DFT results

When PbMgSSe (No. 123) (on the lattice of PbCdSSe) is calculated with r2SCAN (remark: doubtful: the gap is so narrow that the bands may be crossed or inverted), the calculated lowest direct band-gap energy E_dir is 0.663 eV.

When CaAl₂ZrO₆ (No. 155) is calculated with vdW-DF-C09, the conduction-band effective mass is 1.39 mₑ.

When AlGaPAs (No. 42) is calculated with PBE (remark: doubtful: it includes the strain energy of another functional's geometry), the E − E(P4̄m2 ordering) is 0.104 meV/atom.

In the lab, LiCl (Fm-3m) shows a highest zone-centre phonon of 201 cm⁻¹ (film, far-infrared transmission). When rock-salt LiCl (No. 225) (+1% biaxial strain in the (110) plane) is calculated with PET-OMAD-S (machine-learned potential) (remark: without LO-TO splitting), the ω_max(Γ) is 197 cm^-1.

We ran PBE on MoVC (No. 156) (on the lattice of TaVC) and found that its average nearest-neighbor distance ⟨d_NN⟩ is 2.087 Å and its avg. NN distance at the Mo site (3 neighbors) is 2.133 Å.

When ordered Si₀.₅Ge₀.₅ (No. 166) (+1% uniaxial strain along [11-20]) is calculated with PET-OMat-S (machine-learned potential), the strain-induced change in total energy is 0.856 meV/atom and the σ (uniaxial, tension positive) is 1.292 GPa.

We ran PBE on MnCoOS (No. 8) (+1% uniaxial strain along [010]) and found that its unit-cell parameter a is 5.955 Å, its unit-cell edge length b is 3.326 Å, its unit cell dimension c is 5.594 Å, its ρ is 4.885 g/cm3, its average nearest-neighbor distance ⟨d_NN⟩ is 2.007 Å and its minimum first-shell distance around Mn is 1.999 Å.

When CrSbO₂F₂ (No. 15) is calculated with r2SCAN, the largest single-site spin moment (m_max) is 2.840 μB.

When an atomically thin sheet of SnS (+3.2% uniaxial strain along a shortest lattice vector) is calculated with PBEsol, the strain-induced change in total energy is 3.898 meV/atom and the 2D uniaxial stress σ (positive in tension) is 0.978 N/m.

When K2ClBr (R-3m) (+3% uniaxial strain along [11-20]) is calculated with PBE (remark: without LO-TO splitting), the ω_max(Γ) is 139 cm^-1.

When CdI2-type SiS₂ (No. 164) is calculated with GW (G0W0@PBE), the calculated lowest direct band-gap energy E_dir is 2.989 eV.

When unstrained SiO2 (P42/mnm) is measured, the highest zone-centre phonon is 966.2 cm⁻¹ (Raman). We ran PET-OMAD-S (machine-learned potential) on beta-tridymite SiO₂ (No. 194) (-0.8% uniaxial strain along [0001]) (remark: without LO-TO splitting) and found that its ω_max(Γ) is 1256 cm^-1.

We ran PBE on ordered W₀.₇₅Mo₀.₂₅S₂ (No. 187) and found that its conduction-band effective mass is 0.59 mₑ.

When ZrCoH₃ (No. 63) (+3.38% shear strain between [001] and [010]) is calculated with MACE-MPA-0 (machine-learned potential), the strain-induced change in total energy is 1.983 meV/atom and the tangential stress is 2.397 GPa.

In the lab, unstrained InPS4 (I-4) shows a band gap of 3.44 eV. When InPS₄ (No. 82) (+2% biaxial strain in the (001) plane) is calculated with PBE, the calculated energy band gap is 2.4 eV.

We ran WC on ordered Ge₀.₂₅Si₀.₇₅ (No. 63) (+4.5% uniaxial strain along [001], other dimensions held) and found that its calculated energy band gap is 0.2 eV.

We ran optB88-vdW on ordered ReS₁.₅Se₀.₅ (No. 156) and found that its elastic stiffness c33 is 62.84 GPa, its elastic stiffness c44 is 15.69 GPa and its Poisson's ratio (Voigt–Reuss–Hill average) is 0.343.

When Fe₃Co₂ (No. 139) (+0.75% biaxial strain in the (001) plane) is calculated with PET-OMat-S (machine-learned potential), the volume is 12 Å3/atom.

We ran PBEsol on Pt₂BC₂ (No. 139) and found that its ρ is 13.67 g/cm3, its unit-cell parameter a is 3.210 Å and its avg. NN distance at the Pt site (5 neighbors) is 2.242 Å.

We ran PBEsol on TiSiC₂ (No. 156) and found that its ρ is 3.583 g/cm3, its average nearest-neighbor distance ⟨d_NN⟩ is 1.929 Å, its unit-cell parameter a is 3.190 Å, its unit cell dimension c is 21.03 Å and its avg. NN distance at the Ti site (4 neighbors) is 2.002 Å.

We ran PBEsol on ω-Ta (P6/mmm) and found that its density of states within about 0.2 eV of the Fermi energy is 1.062 states/eV per atom, its average Fermi velocity is 4.414 10⁵ m/s, its elastic stiffness c11 is 304.0 GPa, its elastic stiffness c12 is 169.2 GPa, its elastic stiffness c13 is 89.87 GPa and its elastic stiffness c33 is 431.1 GPa.

When HfZr2Ta3N6 (Pmm2) (+0.5% biaxial strain in the (010) plane) is calculated with PBEsol, the density of states within about 0.4 eV of the Fermi energy is 0.360 states/eV per atom.

When Mo4SSe7 (P3m1) (-3.6% biaxial strain in the (0001) plane) is calculated with GFN1-xTB (tight binding) (remark: doubtful: it relaxed to a cell whose proportions differ from the given one's by over 8%), the strain-induced change in total energy is 26.84 meV/atom and the avg. in-plane stress (+ = tension) is -6.352 GPa.

We ran optB88-vdW on NiCu₃ (No. 187) (remark: doubtful: it includes the strain energy of another functional's geometry) and found that its E_form is 0.0 eV/atom.

When unstrained ZnS (phase not stated) is measured, the hole mass is 0.58 m_e (300 K, zincblende and wurtzite not distinguished). When 4H-ZnS (+1.5% biaxial strain in the (0001) plane) is calculated with r2SCAN, the harmonic average of the effective mass of holes over crystal directions is 0.454 mₑ, the strain-induced change in total energy is 4.255 meV/atom and the avg. in-plane stress (+ = tension) is 2.412 GPa.

In experiments on CsMn2P2 (I4/mmm), the volume is 23.87 Å³/atom (diffraction). When CsMn2P2 (I4/mmm) is calculated with PBEsol (remark: doubtful: the run may have ended in a false, metastable or unconverged electronic or spin state), the volume is 20 Å3/atom.

When ordered Hf₀.₂Ti₀.₈Se₂ (No. 164) (+1.5% uniaxial strain along [1-100]) is calculated with PBE+D3(BJ), the mean transverse normal strain is -0.294 %.

When PbCdGeS4 (I-4) (-1.2% biaxial strain in the (001) plane) is calculated with PBEsol, the calculated energy band gap is 1.9 eV.

We ran revTPSS on Pt₃PdGeSi₃ (No. 6) and found that its calculated energy band gap is 0.0 eV.

When an atomically thin sheet of CdPbO₂ is calculated with MACE-MPA-0 (machine-learned potential), the lowest optical phonon frequency at Γ (imaginary shown as negative) is 98.41 cm^-1.

We ran rev-vdW-DF2 on 2H-CrSe₂ (+2% biaxial strain in the (0001) plane, other dimensions held) and found that its lowest optical phonon frequency at Γ (imaginary shown as negative) is 18.15 cm^-1.

We ran PBE on BaZrNi₁₀ (No. 191) and found that its unit-cell parameter a is 4.904 Å, its unit cell dimension c is 8.019 Å, its ρ is 8.106 g/cm3, its average nearest-neighbor distance ⟨d_NN⟩ is 2.490 Å, its minimum first-shell distance around Ni is 2.400 Å and its maximum first-shell bond length around nickel is 2.832 Å.